Computed values

Within DD-RSH-CAM with spin-orbit coupling, KNa2Sb (space group Fm-3m) is found to have a theoretical band gap of 1.64 eV. Measurements on it find a band gap of 1.0 eV (cubic, AlCu2Mn type, p-type). BiO(N3) (space group P4/nmm) was studied in r²SCANh, where its theoretical band gap equals 2.94 eV. Na2LiBe3As3 (space group P-6m2) was studied in HSE06 hybrid DFT, where its theoretical band gap equals 1.24 eV. tolbachite (CuCl2) (space group C2/m) was studied in HSE06 hybrid DFT, where its theoretical band gap equals 2.87 eV. Within r2SCAN meta-GGA, GdWP (space group P-62m) is found to have a theoretical band gap of 0.00 eV. Within r2SCAN meta-GGA, HoAgSe2 (space group P212121) (remark: 4f levels left out) is found to have a theoretical band gap of 1.58 eV. Within G0W0 with spin-orbit coupling, RbK4I4Br (space group I4/m) is found to have a theoretical band gap of 6.28 eV. Na3Au2O4F (space group C2/m) was studied in r2SCAN meta-GGA, where its theoretical band gap equals 1.70 eV. Within HSE06 hybrid DFT, CaWO4 (space group I41/a) is found to have a theoretical band gap of 5.71 eV. CdGaAlS4 (space group I-4) was studied in HSEsol, where its theoretical band gap equals 3.55 eV. Within r2SCAN meta-GGA, Pb4PrTe5 (space group R-3m) (remark: 4f levels left out) is found to have a theoretical band gap of 0.00 eV. Within HSE06 hybrid DFT, CsLiCl2 (space group P4/nmm) is found to have a theoretical band gap of 6.49 eV. Within HSE06 hybrid DFT, CsLiMgSn (space group Pmn21) is found to have a theoretical band gap of 0.49 eV. AgAuBr4 (space group I4/mcm) was studied in HSE06 hybrid DFT, where its theoretical band gap equals 1.38 eV. Cd2P3I (space group C2/c) was studied in r2SCAN meta-GGA, where its theoretical band gap equals 1.41 eV. In the lab, it shows a band gap of 1.74 eV (powder). Zn3As2 (space group P-4m2) was studied in HSE06 hybrid DFT, where its theoretical band gap equals 0.00 eV. As measured, Zn3As2 (tetragonal) has a band gap of 0.93 eV (300 K).